{"compound": "ordered Zr0.25Ti0.75Se2", "space_group": "P-4m2", "system": "-2% (100) biaxial strain", "method": "PBEsol", "lattice constant c [Å]": 10.10, "density [g/cm³]": 5.544, "mean distance to the nearest neighbour [Å]": 2.509, "shortest distance from Ti to its first shell of neighbours [Å]": 2.493, "longest distance from Ti to its first shell of neighbours [Å]": 2.568, "strain normal to the (100) plane [%]": 0.451}
{"compound": "K2 O7 Zn6", "space_group": "P42/mnm", "system": "-1.5% (100) biaxial strain", "method": "r2SCAN", "lattice constant c [Å]": 3.276, "density [g/cm³]": 5.001, "mean distance to the nearest neighbour [Å]": 2.034, "shortest distance from O to its first shell of neighbours [Å]": 1.859, "longest distance from O to its first shell of neighbours [Å]": 2.070, "strain normal to the (100) plane [%]": 1.900}
{"compound": "Hf1 O6 Sn1 Zn2", "space_group": "R3", "system": "+0.8% (10-10) biaxial strain", "method": "PBE", "lattice constant c [Å]": 14.52, "density [g/cm³]": 7.243, "mean distance to the nearest neighbour [Å]": 1.994, "shortest distance from Hf to its first shell of neighbours [Å]": 2.062, "longest distance from Hf to its first shell of neighbours [Å]": 2.163, "strain normal to the (10-10) plane [%]": -0.335}
{"compound": "F6 Rb1 Sb1", "space_group": "R-3", "system": "+2.4% (10-10) biaxial strain", "lab value": "unstrained F6 Rb1 Sb1 (R-3): c = 7.861 Å (single crystal, single-crystal X-ray diffraction)", "method": "PBEsol", "lattice constant c [Å]": 7.927, "density [g/cm³]": 3.894, "mean distance to the nearest neighbour [Å]": 2.034, "shortest distance from Sb to its first shell of neighbours [Å]": 1.909, "longest distance from Sb to its first shell of neighbours [Å]": 1.911, "strain normal to the (10-10) plane [%]": -0.961}
{"compound": "Cl4 Pt1 Rb2", "space_group": "P4/mmm", "system": "uniaxially strained by +3% along [110]", "method": "PBEsol", "lattice constant c [Å]": 4.361, "density [g/cm³]": 3.714, "mean distance to the nearest neighbour [Å]": 2.599, "shortest distance from Cl to its first shell of neighbours [Å]": 2.306, "longest distance from Cl to its first shell of neighbours [Å]": 2.306}
{"compound": "ordered Sc0.75Ga0.25N", "space_group": "R-3m", "system": "uniaxially strained by +0.75% along [11-20]", "method": "PBEsol", "lattice constant c [Å]": 60.44, "density [g/cm³]": 5.016, "mean distance to the nearest neighbour [Å]": 2.188, "shortest distance from Sc to its first shell of neighbours [Å]": 2.205, "longest distance from Sc to its first shell of neighbours [Å]": 2.237, "mean transverse strain [%]": -0.178}
{"compound": "Mo3 Ni1 Ru6", "space_group": "P3m1", "system": "uniaxially strained by +0.5% along [1-100]", "method": "PBEsol", "lattice constant c [Å]": 21.51, "density [g/cm³]": 11.51, "mean distance to the nearest neighbour [Å]": 2.615, "shortest distance from Ru to its first shell of neighbours [Å]": 2.535, "longest distance from Ru to its first shell of neighbours [Å]": 2.729, "mean transverse strain [%]": -0.170}
{"compound": "δ-AuSn", "space_group": "P63/mmc", "system": "-1% uniaxial strain along [11-20]", "lab value": "unstrained AuSn (NiAs (B8) type, P63/mmc): a = 4.323, c = 5.523 Å (powder, X-ray diffraction); unstrained AuSn (δ, NiAs type, P63/mmc): density 11.74 g/cm³", "method": "r2SCAN", "lattice constant c [Å]": 5.606, "density [g/cm³]": 11.39, "mean distance to the nearest neighbour [Å]": 2.840, "shortest distance from Au to its first shell of neighbours [Å]": 2.803, "longest distance from Au to its first shell of neighbours [Å]": 2.880, "mean transverse strain [%]": 0.446}
{"compound": "Cu2 Ga1 O8 Sc3", "space_group": "R-3m", "system": "-1.5% (11-20) biaxial strain", "method": "PBE", "lattice constant c [Å]": 14.55, "density [g/cm³]": 4.680, "mean distance to the nearest neighbour [Å]": 2.028, "shortest distance from Cu to its first shell of neighbours [Å]": 1.962, "longest distance from Cu to its first shell of neighbours [Å]": 2.055, "strain normal to the (11-20) plane [%]": 1.627}
{"compound": "As1 Ba1 Hg1", "space_group": "P63/mmc", "method": "PBEsol", "remark": "doubtful", "lattice constant c [Å]": 8.393}
{"compound": "tetragonal PbTiO3", "space_group": "P4mm", "system": "uniaxially strained by +1.5% along [100]", "lab value": "unstrained PbTiO3 (P4mm): density 7.9 g/cm³ (single crystal); unstrained PbTiO3 (tetragonal perovskite, P4mm): a = 3.902, c = 4.156 Å (single crystal, 298 K, neutron diffraction)", "method": "PBE", "lattice constant c [Å]": 4.722, "density [g/cm³]": 7.147, "mean distance to the nearest neighbour [Å]": 1.991, "shortest distance from O to its first shell of neighbours [Å]": 1.740, "longest distance from O to its first shell of neighbours [Å]": 2.012, "mean transverse strain [%]": -0.732}
{"compound": "Br12 Cs4 In1 Nb1", "space_group": "R-3m", "system": "uniaxially strained by -0.8% along [11-20]", "method": "PBE", "lattice constant c [Å]": 39.34, "density [g/cm³]": 3.903, "mean distance to the nearest neighbour [Å]": 2.864, "shortest distance from Br to its first shell of neighbours [Å]": 2.546, "longest distance from Br to its first shell of neighbours [Å]": 2.736, "mean transverse strain [%]": 0.231}